## Zr3Sn3N8 (space group No. 146)
TASK results
theoretical bandgap energy: 1.99 eV

## TiMo2ReTe8 (space group No. 187)
DFT-r2SCAN results
electronic density of states near the Fermi level (within about 0.4 eV): 0.333 states/eV per atom

## hexagonal LaCl3 (space group No. 176)
DFT-PBE results
lattice constant a: 7.602 Å
lattice parameter c: 4.380 Å
density: 3.716 g/cm^3
nearest-neighbor distance averaged over all atoms: 2.961 Å
expt.: a = 7.478, c = 4.375 Å, density 3.84 g/cm³ (298 K)

## Cd2AsCl (space group No. 156)
PBE+D3(BJ) results
V/N: 29.3 Å3/atom

## Ge5SiN8 (space group No. 82)
PET-OMat-S (machine-learned potential) results
V/N: 11.3 Å3/atom

## BaCaSi4 (space group No. 10)
DFT-PBEsol results
ΔHf: -0.39 eV/atom

## YNbO4 (space group Cmmm), at 4.5 GPa
DFT (LDA) results
theoretical bandgap energy: 2.23 eV
expt.: YNbO4 (C2/c) at ambient pressure: optical gap 4.1 eV (absorbance spectrum)

## Ni3Au (space group No. 225)
PET-OMat-S (machine-learned potential) results
V/N: 12.6 Å3/atom

## Ba3TiCr2O9 (space group P63/mmc)
PBE+U results
ΔHf: -2.90 eV/atom

## HfZrTi2Nb2N6 (space group No. 156), +1.2% equibiaxial strain in (0001)
MACE-MPA-0 (machine-learned potential) results
elastic strain energy: 3.410 meV per atom
average of the two in-plane principal stresses (tension taken as positive): 4.213 GPa

## A-type La2O3
DFT-r2SCAN results
density: 6.584 g/cm^3
nearest-neighbor distance averaged over all atoms: 2.438 Å
lattice constant a: 3.935 Å
lattice parameter c: 6.127 Å
⟨dNN⟩ (La site, 7-fold coordination): 2.533 Å
expt.: density 6.51 g/cm³ (hexagonal, X-ray), a = 3.93, c = 6.12 Å (powder X-ray diffraction)

## FeCoB2 (space group No. 119)
DFT-PBEsol results
remark: doubtful: it includes the strain energy of another functional's geometry
ΔHf: -0.44 eV/atom

## TiWMoAl (space group F-43m)
LDA (VWN) results
electronic density of states near the Fermi level (within about 0.2 eV): 1.072 states/eV per atom
average electron speed at the Fermi level: 2.404 10⁵ m/s

## NbHf3O8 (space group No. 21), ε_[100] = +0.8%, uniaxial
PET-MAD-S 1.6 (machine-learned potential) results
elastic strain energy: 0.360 meV per atom
applied uniaxial stress (σ > 0 for tension): 1.046 GPa

## CuAlCr4S8 (space group No. 216)
PBE0 results
maximum local spin moment: 3.114 μB
expt.: ordered moment 2.2 μB (for Cr, 2 K, powder neutron diffraction)

## Na2LiS3 (space group No. 38), ε_biax = +2% in the (001) plane, all other strains zero
DFT-r2SCAN results
CBM effective mass: 0.37 mₑ

## alpha-HgI2 (space group No. 137)
LDA (VWN) results
CBM effective mass: 0.16 mₑ
expt.: HgI2 (phase not stated): electron mass 0.36 m_e (in the basal plane, polaron mass, at 5 K or lower, cyclotron resonance)

## KTlAl2F8 (space group No. 65)
DFT-PBEsol results
CBM effective mass: 0.74 mₑ

## HfSSe (space group P3m1)
PBE+D3(BJ) results
remark: doubtful
V/N: 23.0 Å3/atom

## TlGaSeTe (space group No. 99)
DFT-r2SCAN results
electronic density of states near the Fermi level (within about 0.2 eV): 0.366 states/eV per atom
average electron speed at the Fermi level: 7.037 10⁵ m/s

## SnSi4C5 (space group No. 160), +0.75% equibiaxial strain in (10-10)
GFN1-xTB (tight binding) results
remark: doubtful
CBM effective mass: 0.66 mₑ

## Al4MgZnO8 (space group No. 216)
DFT-PBE results
CBM effective mass: 0.35 mₑ

## Ga8N5P3 (space group P3m1)
DFT-PBE results
lattice constant a: 3.467 Å
lattice parameter c: 22.86 Å
density: 5.029 g/cm^3
nearest-neighbor distance averaged over all atoms: 2.068 Å

## NaAgCl2 (space group No. 164), -2.25% equibiaxial strain in (0001)
DFT (LDA) results
remark: doubtful
hole effective mass (harmonic mean over directions): 1.229 mₑ

## Mo2Se3Te (space group No. 44), +3% equibiaxial strain in (010)
HSE03 results
theoretical minimum direct band gap: 0.763 eV
expt.: Mo2Se3Te (alloy, P63/mmc): optical gap 1.42 eV (1 layer, photoluminescence peak)

## SnGeO4 (space group No. 65), +0.75% equibiaxial strain in (001)
MACE-MPA-0 (machine-learned potential) results
elastic strain energy: 1.143 meV per atom
average of the two in-plane principal stresses (tension taken as positive): 2.169 GPa

## HfW2TiO8 (space group No. 47), -0.8% equibiaxial strain in (010)
PET-OMat-S (machine-learned potential) results
remark: doubtful: it relaxed to a cell whose proportions differ from the given one's by over 8%
V/N: 11.9 Å3/atom

## Cs4PbSnSe6 (space group Cm)
PET-OMat-S (machine-learned potential) results
ΔHf: -0.87 eV/atom

## GaCu2InO4 (space group No. 10)
DFT-PBE results
remark: doubtful
hole effective mass (harmonic mean over directions): 1.217 mₑ

## Sn2SSe (space group No. 26)
rev-vdW-DF2 results
density: 5.562 g/cm^3
nearest-neighbor distance averaged over all atoms: 2.695 Å
lattice constant a: 4.105 Å
unit-cell edge length b: 4.420 Å
lattice parameter c: 11.46 Å
⟨dNN⟩ (Sn site, 3-fold coordination): 2.745 Å

## HfZrSe4 (space group No. 14)
optB88-vdW results
remark: doubtful: it includes the strain energy of another functional's geometry
relative total energy (R-3m phase taken as zero): -210.8 meV per atom

## SnZr2SiO8 (space group P-42m), at 7.5 GPa
HSE06@PBE results
theoretical bandgap energy: 4.83 eV